rhombohedral Sn3NiHf2 in R-3m by DFT (r2SCAN) (remark: without LO-TO splitting) => highest Γ-point phonon frequency 261 cm-1
orthorhombic Al3ScN4 in Amm2, (010) plane strained biaxially by +2% by QSGW => theoretical band gap 4.94 eV
monoclinic Ga2AlIn5N8 in Cm by HISS => theoretical band gap 2.07 eV
tetragonal SnScAg2 in P4/mmm by rSCAN => theoretical band gap 0.00 eV
tetragonal PbZrO4 in I-4m2 by DD-RSH-CAM => theoretical band gap 3.55 eV
TiTa2W5 in I4/mmm by DFT (PBEsol) => volume per atom 16.0 Å3/atom
EuMoCoP2 in I-4m2 by DFT (PBEsol) => DOS within ~0.2 eV of E_F 1.050 states/eV per atom, DOS spin polarization near E_F 34.62 %, G_H 58.31 GPa, E_VRH 143.9 GPa, elastic tensor component C11 206.4 GPa, elastic tensor component C12 86.08 GPa
rhombohedral Ta2WV2 in R-3m by DFT (LDA) (remark: doubtful: it includes the strain energy of another functional's geometry) => enthalpy of formation 0.03 eV atom⁻¹
orthorhombic CdAg2SiS2Se2 in Fmm2 by DFT (r2SCAN) => hole effective mass (harmonic mean over directions) 0.714 m0
orthorhombic AlSc6N7 in Immm, (001) plane strained biaxially by -1.6% by hybrid DFT (HSE06) => volume per atom 10.6 Å3/atom
rhombohedral NaRbO in R-3m by PET-OMat-S (machine-learned potential) => elastic tensor component C44 4.60 GPa, Poisson's ratio (Voigt–Reuss–Hill average) 0.282
trigonal Sc3Cu3SeS5 in P31m by DFT (r2SCAN) => enthalpy of formation -1.26 eV atom⁻¹
hexagonal Pt2B in P63/mmc, (0001) plane strained biaxially by +2.25% by r2SCAN+SOC (remark: doubtful) => energy relative to the unstrained structure 12.54 meV/atom
orthorhombic Ga3NiMg2 in Pmm2 by r2SCAN+rVV10 => DOS within ~0.2 eV of E_F 0.323 states/eV per atom
monoclinic Ba5SeS3Te in Cm by DFT (r2SCAN) => mean distance between the barium site and the 6 closest atoms 3.306 Å
cubic PtSi2 in Fm-3m, constrained to the NiSi2 lattice by HISS => theoretical band gap 0.00 eV
orthorhombic B5N3PAs in Imm2 by DFT (PBEsol) (remark: without LO-TO splitting) => highest Γ-point phonon frequency 1021 cm-1
trigonal ZnMg2O3 in P3m1 by DFT (PBEsol) => minimum optical phonon frequency ω_min at the Γ point (imaginary modes negative) 68.48 cm-1, isotropic average of the lattice thermal conductivity tensor at 300 K 32.18 W/m-K, basal-plane (⊥ c) lattice thermal conductivity at T = 300 K 40.30 W/m-K, c-axis component of the lattice thermal conductivity tensor at 300 K 15.96 W/m-K, average lattice thermal conductivity of the isotopically pure crystal at 300 K 34.59 W/m-K
orthorhombic GaLiSeS in I212121, (001) plane strained biaxially by -1.5% by HSEsol (remark: without LO-TO splitting) => highest Γ-point phonon frequency 392 cm-1
NbPO5 in P4/nmm by hybrid DFT (HSE06) => length of lattice vector a 6.421 Å, c-axis length 4.151 Å, theoretical density 3.956 g/cm3, mean nearest-neighbour distance 1.585 Å, minimum first-shell distance around Nb 1.734 Å, maximum first-shell Nb–neighbour separation r_max 1.980 Å
monoclinic HgMg5O6 in C2/m by DFT (PBEsol) => static dielectric constant 17.6
monoclinic ScNa2SbTe4 in P2/m by r2SCAN+D3(BJ)-ATM => average electron effective mass 0.21 m0
hexagonal Ag5Ba in P6/mmm by DFT (LDA) => volume per atom 20.8 Å3/atom; vs experiment: volume 21.94 Å³/atom (diffraction)
NbIrCo in P63/mmc by hybrid DFT (HSE06) (remark: without LO-TO splitting) => highest Γ-point phonon frequency 244 cm-1
tetragonal Zr2Si3C5 in I-4m2 by MACE-MPA-0 (machine-learned potential) => enthalpy of formation -0.07 eV atom⁻¹
CsSnGaF6 in P1 by PET-MAD-S 1.6+D3(BJ) (machine-learned potential) => volume per atom 17.7 Å3/atom
pyrite-type SnO2 in Pa-3 by PET-OMat-S (machine-learned potential) => volume per atom 11.5 Å3/atom; vs experiment: SnO2 (P42/mnm): volume 11.91 Å³/atom (diffraction)
tetragonal NbTa5 in P4/mmm by MS-PBEl => theoretical band gap 0.00 eV
rock-salt indium phosphide, (110) plane strained biaxially by +1% by DFT (r2SCAN) (remark: without LO-TO splitting) => highest Γ-point phonon frequency 159 cm-1; vs experiment: unstrained InP (zinc blende (B3), F-43m): highest zone-centre phonon 306.9 cm⁻¹ (confocal micro-Raman)
coloradoite (mercury telluride), +2% [111] uniaxial strain by DFT (PBEsol) => volume per atom 34.9 Å3/atom; vs experiment: unstrained HgTe (F-43m): volume 34.01 Å³/atom (diffraction)
KAuTe2 in P4/mbm by DFT (LDA) => volume per atom 30.2 Å3/atom
tetragonal AlGa2P3 in I-4m2, P = 3 GPa by M08-HX => theoretical band gap 3.98 eV